HSE06 hybrid DFT gives B2 cesium bromide a calculated band gap Eg of 5.41 eV. When it is measured, the band gap is 7.3 eV.
GW (G0W0 from PBE) predicts that SbAsTa2O8 in P1 has a calculated band gap Eg of 3.78 eV.
DFT (PBEsol) predicts that erbium niobate in I-4m2 (-1% (001) biaxial strain) has a mean atomic volume of 14.3 Å^3/atom.
DFT (PBEsol) gives Pb2TiSnO6 in P4/mmm (at 4 GPa) a cell length a of 5.605 Å, a unit cell dimension c of 3.985 Å, a calculated density of 8.978 g cm⁻³ and a mean distance to the closest neighbouring atom of 2.124 Å.
DFT (PBE) gives wurtzite GaN in P63mc a bulk elastic modulus of 171 GPa. Experiment gives it a bulk modulus of 188 GPa (hexagonal).
PET-MAD-S 1.6 (machine-learned potential) gives InAlAsN in Pmm2 (remark: doubtful: it relaxed to a cell whose proportions differ from the given one's by over 8%) an E_form of -0.38 eV per atom.
r²SCAN+rVV10 gives Ta2Mo2SeTe7 in Pm (+2.25% biaxial strain in the (001) plane) a calculated band gap Eg of 0.00 eV.
DFT (PBEsol) predicts that Mo2GeSi3 in Amm2 has a calculated density of 7.059 g cm⁻³, a mean distance to the closest neighbouring atom of 2.599 Å, a cell length a of 4.553 Å, a lattice constant b of 4.554 Å, a unit cell dimension c of 7.913 Å and an average Mo-site bond length (10 nearest neighbors) of 2.629 Å.
vdW-DF2 gives VW2NbS8 in P3m1 (+0.75% (0001) biaxial strain) a total magnetic moment per atom of 0.07 Bohr magnetons per atom.
PET-MAD-S 1.6 (machine-learned potential) gives hexagonal lanthanum(III) chloride (remark: without LO-TO splitting) a highest optical phonon frequency at Γ of 247 cm^-1. As measured, it has a highest zone-centre phonon of 217 cm⁻¹ (Raman scattering).
HSE06@PBE predicts that MgZnSi2N4 in Pc (at 20 GPa) has a calculated minimum direct band gap of 6.334 eV.
DFT (PBE) gives In2NAs in R3m (-0.8% (0001) biaxial strain) a mean atomic volume of 22.0 Å^3/atom.